## ordered Ti₀.₅Zr₀.₅C (space group P4/mmm)
r2SCAN results
bulk modulus: 238 GPa

## Hf₄PtZn (space group C2/m)
SevenNet-0 (machine-learned potential) results
bulk modulus: 124 GPa

## hcp scandium (space group P6₃/mmc)
r2SCAN results
bulk modulus: 56 GPa
measured: bulk modulus 58.4 GPa (hcp, 298 K)

## TiBiO₃ (space group Pm-3m)
PBEsol results
bulk modulus: 195 GPa

## Al₆Sb₅As (space group Pm)
PET-OMAD-S (machine-learned potential) results
bulk modulus: 53 GPa

## IrCu₃Al₈ (space group C2)
MACE-MPA-0 (machine-learned potential) results
bulk modulus: 123 GPa

## MgO (space group Fm-3m)
PBE results
bulk modulus: 152 GPa
measured: bulk modulus 160 GPa (periclase, isothermal)

## RuNbO₄ (space group Cmmm)
PET-OMat-S (machine-learned potential) results
bulk modulus: 215 GPa

## In₂GaSb₃ (space group I-4m2)
PET-OMat-S+D3(BJ) (machine-learned potential) results
bulk modulus: 44 GPa

## Ru₄Mo₃ (space group R-3m)
PET-OMat-S (machine-learned potential) results
bulk modulus: 266 GPa

## TaAgCo2 (space group P4/mmm)
SevenNet-0 (machine-learned potential) results
bulk modulus: 170 GPa

## wurtzite CdO (space group P63mc)
PBEsol results
bulk modulus: 104 GPa
measured: CdO (Fm-3m): bulk modulus 140 GPa

## NbP (niobium monophosphide) (space group P-6m2)
PET-OMAD-S (machine-learned potential) results
bulk modulus: 175 GPa
measured: NbP (I41md): bulk modulus 207 GPa (synchrotron XRD in a diamond anvil cell)

## Li₃BiSe₃ (space group R3c)
PBEsol results
bulk modulus: 23 GPa

## Ba3LaBi2 (space group Immm)
PBEsol results
bulk modulus: 28 GPa

## Zn4SSe2Te (space group C2/m)
PET-OMAD-S (machine-learned potential) results
bulk modulus: 68 GPa

## TaZrN₂ (space group P-6)
PET-OMAD-S (machine-learned potential) results
bulk modulus: 257 GPa

## Y₂Sc₅N₇ (space group Immm)
MACE-MPA-0 (machine-learned potential) results
bulk modulus: 184 GPa

## zinc-blende GaAs (space group F-43m)
GFN1-xTB (tight binding) results
bulk modulus: 56 GPa
measured: bulk modulus 75 GPa (cubic)

## Cr3Co3Bi2 (space group P-6m2)
MACE-MPA-0 (machine-learned potential) results
bulk modulus: 52 GPa

## NbMo (space group Pm-3m)
PBEsol results
bulk modulus: 234 GPa

## HfZr₂CN₂ (space group I4mm)
MACE-MPA-0 (machine-learned potential) results
bulk modulus: 261 GPa

## SrCaZr₂O₆ (space group Imm2)
rigid-ion Morse (force field) results
bulk modulus: 174 GPa

## Ga₆As (space group R-3m)
PBE results
bulk modulus: 43 GPa